Within DFT (PBE), BaCaNb2O6 [P4/mmm] is found to have a cell volume per atom of 13.5 A^3/atom.
Within DFT (PBE), Gd2O3 [C2/m] is found to have a cell volume per atom of 14.5 A^3/atom. Experimentally, Gd2O3 (Ia-3) has a volume of 15.70 Å³/atom (diffraction).
Within DFT (PBEsol), LaPdCu4 [R3m] (P = 3 GPa) is found to have a cell volume per atom of 15.2 A^3/atom.
RhAl3 [Pm-3m] was studied in revTPSS, where its cell volume per atom equals 14.2 A^3/atom.
Within optB88-vdW, TiO2(B) ((010) plane strained biaxially by -1.2%) is found to have a cell volume per atom of 11.9 A^3/atom. Experimentally, unstrained TiO2 (P42/mnm) has a volume of 10.38 Å³/atom (diffraction).
Within revPBE, rock-salt ZnO [Fm-3m] is found to have a cell volume per atom of 10.2 A^3/atom. When ZnO (P63mc) is measured, the volume is 11.90 Å³/atom (293 K, diffraction).
Within MACE-MPA-0 (machine-learned potential), HfTaC2 [P2/m] is found to have a cell volume per atom of 11.8 A^3/atom.
AlSb [F-43m] (-0.8% biaxial strain in the (001) plane) was studied in PBEsol+D3(BJ)-ATM, where its cell volume per atom equals 28.2 A^3/atom. Experimentally, unstrained AlSb (F-43m) has a volume of 28.86 Å³/atom (diffraction).
KScTi2O6 [Amm2] was studied in SevenNet-l3i5 (machine-learned potential), where its cell volume per atom equals 12.4 A^3/atom.
Al4TeSe2S [Cm] was studied in PET-OMat-S (machine-learned potential), where its cell volume per atom equals 25.1 A^3/atom.
In2GaP2As [Imm2] was studied in WC, where its cell volume per atom equals 24.5 A^3/atom.
Mg2HfTiO6 [Fm-3m] was studied in DFT (PBE), where its cell volume per atom equals 12.4 A^3/atom.
Within MACE-MPA-0 (machine-learned potential), InGaNSb [P3m1] (+2% biaxial strain in the (0001) plane) is found to have a cell volume per atom of 23.0 A^3/atom.
Lu2CoRu5B4 [Cmmm] ((010) plane strained biaxially by +1%) was studied in DFT (PBEsol), where its cell volume per atom equals 12.5 A^3/atom.
Within DFT (PBE), YGa2N3 [P-3m1] is found to have a cell volume per atom of 11.4 A^3/atom.
Within PET-OMat-S (machine-learned potential), MnFe3 [C2/m] (remark: doubtful) is found to have a cell volume per atom of 10.7 A^3/atom.